formula  symmetry  system  experiment  method  remark  result
tetragonal hafnium(IV) oxide  -  +0.8% uniaxial strain along [110]  unstrained HfO2 (P21/c): volume 11.53 Å³/atom (diffraction)  PET-OMat-S (machine-learned potential)  -  cell volume per atom 11.3 Å3/atom
Pb2CaB6O12  R-3  -2.25% biaxial strain in the (0001) plane, other dimensions held  -  revM11  -  calculated minimum vertical band gap 10.76 eV
In₄AlPAs₄  Imm2  -  -  PBEsol+D3(BJ)  doubtful: it includes the strain energy of another functional's geometry  E_form -0.18 eV atom⁻¹
InSH  Pm  -1% uniaxial strain along [001]  -  SCAN+rVV10  -  directionally averaged hole effective mass (harmonic mean) 2.441 m_0
CsRbVF₂Br₄  I-4m2  -  -  SevenNet-0 (machine-learned potential)  -  cell volume per atom 32.8 Å3/atom
Ti₂Pt₂InSb  I-42d  +2.4% biaxial strain in the (001) plane, other dimensions held  -  PBEsol  -  directionally averaged hole effective mass (harmonic mean) 0.820 m_0; strain energy 20.91 meV per atom; mean in-plane stress (negative in compression) 6.966 GPa
cobalt monoboride  I4₁/amd  -1% biaxial strain in the (001) plane  unstrained CoB (orthorhombic, Pnma): density 7.25 g/cm³  r2SCAN  -  lattice constant a 2.900 Å; c-axis length 14.36 Å; crystal density 7.669 g/cc; nearest-neighbor distance averaged over all atoms 1.925 Å; d_min(B–first shell) 1.798 Å; distance from boron to the furthest atom in its first coordination sphere 1.798 Å
carbon diselenide  P4₂/mnm  -  -  r²SCAN+D3(BJ)  doubtful  electron effective mass m* 1.13 m_0
SrLa₂PbO₆  R-3  -  -  SevenNet-l3i5 (machine-learned potential)  -  cell volume per atom 17.2 Å3/atom
Mo3InO9  P6mm  -  -  rVV10+SOC  -  magnetization M 0.08 μ_B/atom
YCr₂AlO₆  R3  R3 order with 50% unlike pairs  -  PBEsol+DMFT  not the ground state  calculated bandgap energy 2.77 eV
LiAu₄  Immm  -  -  rVV10  -  density of states within about 0.2 eV of the Fermi energy 0.285 states/eV per atom